{"compound": "BaSe2Te", "space_group": "P-42_1m", "method": "DFT-HSE06", "a [Å]": 7.549, "unit-cell parameter c [Å]": 4.218, "volumetric mass density [g/cm³]": 5.843, "mean nearest-neighbor separation [Å]": 2.779, "average bond length from Ba to its 14 closest atoms [Å]": 3.667}
{"compound": "Bi2Pb2S5", "system": "isolated sheet, two layers, parallel, S over a deeper S", "method": "r2SCAN+rVV10", "a [Å]": 4.088, "mean nearest-neighbor separation [Å]": 2.851, "thickness t measured between outermost atomic centres [Å]": 29.77, "spacing d between monolayer centers in the bilayer [Å]": 16.24}
{"compound": "Co2TiP2", "space_group": "P-3m1", "method": "DFT-r2SCAN", "a [Å]": 3.593, "unit-cell parameter c [Å]": 5.732, "volumetric mass density [g/cm³]": 5.899, "mean nearest-neighbor separation [Å]": 2.231, "average bond length from P to its 4 closest atoms [Å]": 2.163}
{"compound": "PbFCl-type NdSeF", "method": "DFT-PBEsol", "a [Å]": 3.993, "unit-cell parameter c [Å]": 7.027, "volumetric mass density [g/cm³]": 7.179, "mean nearest-neighbor separation [Å]": 2.670, "average bond length from Se to its 13 closest atoms [Å]": 3.205, "lab value": "a = 4.02 Å (powder XRD)"}
{"compound": "NbRuCoPt", "space_group": "Pmmm", "method": "DFT-r2SCAN", "a [Å]": 3.742, "unit cell dimension b [Å]": 3.771, "unit-cell parameter c [Å]": 3.956, "volumetric mass density [g/cm³]": 13.33, "mean nearest-neighbor separation [Å]": 2.656, "average bond length from Nb to its 12 closest atoms [Å]": 2.704}
{"compound": "ZnSc2S", "space_group": "Cmcm", "method": "DFT-r2SCAN", "a [Å]": 3.714, "unit cell dimension b [Å]": 20.91, "unit-cell parameter c [Å]": 3.822, "volumetric mass density [g/cm³]": 4.192, "mean nearest-neighbor separation [Å]": 2.549, "average bond length from S to its 6 closest atoms [Å]": 2.634}
{"compound": "Ta2SiGe3", "space_group": "Amm2", "method": "DFT-r2SCAN", "a [Å]": 4.743, "unit cell dimension b [Å]": 4.741, "unit-cell parameter c [Å]": 8.377, "volumetric mass density [g/cm³]": 10.72, "mean nearest-neighbor separation [Å]": 2.734, "average bond length from Ta to its 10 closest atoms [Å]": 2.756}
{"compound": "CoPtO2", "space_group": "R-3m", "method": "DFT-r2SCAN", "a [Å]": 2.825, "unit-cell parameter c [Å]": 17.85, "volumetric mass density [g/cm³]": 11.55, "mean nearest-neighbor separation [Å]": 1.924, "average bond length from Pt to its 2 closest atoms [Å]": 2.003, "lab value": "a = 2.82, c = 17.8 Å (delafossite)"}
{"compound": "Ga4N2PAs", "space_group": "Amm2", "method": "DFT-r2SCAN", "a [Å]": 3.565, "unit cell dimension b [Å]": 7.145, "unit-cell parameter c [Å]": 10.04, "volumetric mass density [g/cm³]": 5.360, "mean nearest-neighbor separation [Å]": 2.119, "average bond length from Ga to its 2 closest atoms [Å]": 2.056}
{"compound": "AlZnCu2Sc4", "space_group": "R-3m", "method": "DFT-r2SCAN", "a [Å]": 4.676, "unit-cell parameter c [Å]": 22.89, "volumetric mass density [g/cm³]": 4.590, "mean nearest-neighbor separation [Å]": 2.824, "average bond length from Cu to its 14 closest atoms [Å]": 3.055}
{"compound": "AlCu3", "space_group": "Pmmn", "method": "DFT-r2SCAN", "a [Å]": 4.189, "unit cell dimension b [Å]": 5.131, "unit-cell parameter c [Å]": 4.483, "volumetric mass density [g/cm³]": 7.500, "mean nearest-neighbor separation [Å]": 2.560, "average bond length from Cu to its 12 closest atoms [Å]": 2.573}
{"compound": "Sr4Hg3Ga", "space_group": "Pmm2", "method": "DFT-r2SCAN", "a [Å]": 4.353, "unit cell dimension b [Å]": 4.937, "unit-cell parameter c [Å]": 12.19, "volumetric mass density [g/cm³]": 6.480, "mean nearest-neighbor separation [Å]": 3.208, "average bond length from Sr to its 7 closest atoms [Å]": 3.410}
{"compound": "boron monoselenide (BSe)", "system": "isolated sheet, two layers, parallel, Se over B", "method": "HSE06+D3", "a [Å]": 3.219, "mean nearest-neighbor separation [Å]": 1.894, "thickness t measured between outermost atomic centres [Å]": 10.92, "spacing d between monolayer centers in the bilayer [Å]": 7.355}
{"compound": "GeGaBiSe", "space_group": "P3m1", "method": "HSE06+D3", "a [Å]": 4.038, "unit-cell parameter c [Å]": 8.117, "volumetric mass density [g/cm³]": 6.235, "mean nearest-neighbor separation [Å]": 2.517, "average bond length from Ga to its 4 closest atoms [Å]": 2.513}
{"compound": "CdSiP2", "space_group": "I-42d", "method": "DFT-HSE06", "a [Å]": 5.691, "unit-cell parameter c [Å]": 10.47, "volumetric mass density [g/cm³]": 3.964, "mean nearest-neighbor separation [Å]": 2.331, "average bond length from P to its 4 closest atoms [Å]": 2.410, "lab value": "a = 5.678, c = 10.431 Å (chalcopyrite, 298 K), density 4 g/cm³ (chalcopyrite)"}
{"compound": "PdPtCo2Si2", "space_group": "P-4m2", "method": "DFT-PBEsol", "a [Å]": 3.849, "unit-cell parameter c [Å]": 5.449, "volumetric mass density [g/cm³]": 9.780, "mean nearest-neighbor separation [Å]": 2.358, "average bond length from Si to its 8 closest atoms [Å]": 2.358}
{"compound": "PtGeTe", "space_group": "P2_13", "method": "DFT-HSE06", "a [Å]": 6.260, "volumetric mass density [g/cm³]": 10.71, "mean nearest-neighbor separation [Å]": 2.571, "average bond length from Te to its 4 closest atoms [Å]": 2.670}
{"compound": "GaHf2C", "space_group": "R3m", "method": "DFT-r2SCAN", "a [Å]": 3.265, "unit-cell parameter c [Å]": 21.13, "volumetric mass density [g/cm³]": 11.20, "mean nearest-neighbor separation [Å]": 2.428, "average bond length from C to its 6 closest atoms [Å]": 2.261}
{"compound": "YPtSi2", "space_group": "Cmcm", "method": "DFT-r2SCAN", "a [Å]": 4.115, "unit cell dimension b [Å]": 16.91, "unit-cell parameter c [Å]": 4.150, "volumetric mass density [g/cm³]": 7.822, "mean nearest-neighbor separation [Å]": 2.566, "average bond length from Si to its 3 closest atoms [Å]": 2.402}
{"compound": "ZnFe4Ti", "space_group": "F-43m", "method": "DFT-PBEsol", "remark": "doubtful", "a [Å]": 6.586, "volumetric mass density [g/cm³]": 7.826, "mean nearest-neighbor separation [Å]": 2.452, "average bond length from Ti to its 16 closest atoms [Å]": 2.762}
{"compound": "AgAu2InBi2", "space_group": "P-4m2", "method": "DFT-r2SCAN", "a [Å]": 4.736, "unit-cell parameter c [Å]": 6.790, "volumetric mass density [g/cm³]": 11.28, "mean nearest-neighbor separation [Å]": 2.911, "average bond length from Au to its 8 closest atoms [Å]": 2.913}
{"compound": "Hf4Pd", "space_group": "I4/mmm", "method": "DFT-r2SCAN", "a [Å]": 3.209, "unit-cell parameter c [Å]": 19.94, "volumetric mass density [g/cm³]": 13.26, "mean nearest-neighbor separation [Å]": 2.953, "average bond length from Pd to its 12 closest atoms [Å]": 2.983}
{"compound": "Mn2CoAl", "space_group": "F-43m", "method": "DFT-r2SCAN", "a [Å]": 5.907, "volumetric mass density [g/cm³]": 6.311, "mean nearest-neighbor separation [Å]": 2.558, "average bond length from Al to its 8 closest atoms [Å]": 2.558, "lab value": "a = 5.798 Å (polycrystal, powder X-ray diffraction)"}
{"compound": "Zn2SSe", "space_group": "I-42d", "method": "DFT-HSE06", "a [Å]": 5.563, "unit-cell parameter c [Å]": 11.12, "volumetric mass density [g/cm³]": 4.668, "mean nearest-neighbor separation [Å]": 2.384, "average bond length from Se to its 4 closest atoms [Å]": 2.461}
{"compound": "CdHgSTe", "space_group": "R3m", "method": "DFT-r2SCAN", "a [Å]": 4.412, "unit-cell parameter c [Å]": 43.34, "volumetric mass density [g/cm³]": 6.446, "mean nearest-neighbor separation [Å]": 2.630, "average bond length from Te to its 4 closest atoms [Å]": 2.799}
{"compound": "zircon-type scandium orthovanadate", "space_group": "I4_1/amd", "method": "DFT-HSE06", "a [Å]": 6.789, "unit-cell parameter c [Å]": 6.110, "volumetric mass density [g/cm³]": 3.772, "mean nearest-neighbor separation [Å]": 1.768, "average bond length from V to its 4 closest atoms [Å]": 1.694, "lab value": "a = 6.779, c = 6.132 Å (powder X-ray diffraction), density 3600 kg/m³"}
{"compound": "AlLaTe2", "space_group": "Pm", "method": "DFT-r2SCAN", "a [Å]": 4.516, "unit cell dimension b [Å]": 4.420, "unit-cell parameter c [Å]": 6.357, "volumetric mass density [g/cm³]": 5.879, "mean nearest-neighbor separation [Å]": 2.872, "lattice angle β of the conventional cell [degrees]": 110.4}
{"compound": "Ir7CoFe4", "space_group": "Cmmm", "method": "DFT-PBEsol", "remark": "not the ground state", "a [Å]": 5.255, "unit cell dimension b [Å]": 15.67, "unit-cell parameter c [Å]": 3.699, "volumetric mass density [g/cm³]": 17.75, "mean nearest-neighbor separation [Å]": 2.544, "average bond length from Fe to its 12 closest atoms [Å]": 2.593}
{"compound": "germanium(IV) selenide (GeSe2)", "space_group": "I-42d", "method": "DFT-r2SCAN", "a [Å]": 5.947, "unit-cell parameter c [Å]": 9.543, "volumetric mass density [g/cm³]": 4.537, "mean nearest-neighbor separation [Å]": 2.372, "average bond length from Ge to its 4 closest atoms [Å]": 2.372, "lab value": "a = 5.731, c = 9.691 Å (powder X-ray diffraction); GeSe2 (layered, α-GeS2 type, P21/c): density 4.39 g/cm³"}
{"compound": "Al2NiSc", "space_group": "Cmcm", "method": "DFT-r2SCAN", "a [Å]": 3.987, "unit cell dimension b [Å]": 9.516, "unit-cell parameter c [Å]": 6.652, "volumetric mass density [g/cm³]": 4.148, "mean nearest-neighbor separation [Å]": 2.467, "average bond length from Sc to its 13 closest atoms [Å]": 2.986}
{"compound": "Zr4FeCo", "space_group": "I422", "method": "DFT-r2SCAN", "a [Å]": 6.257, "unit-cell parameter c [Å]": 5.671, "volumetric mass density [g/cm³]": 7.175, "mean nearest-neighbor separation [Å]": 2.702, "average bond length from Fe to its 10 closest atoms [Å]": 2.729}
{"compound": "Pb3SnS4", "space_group": "Pmm2", "method": "DFT-r2SCAN", "a [Å]": 4.195, "unit cell dimension b [Å]": 8.384, "unit-cell parameter c [Å]": 6.026, "volumetric mass density [g/cm³]": 6.806, "mean nearest-neighbor separation [Å]": 2.812, "average bond length from S to its 6 closest atoms [Å]": 2.983}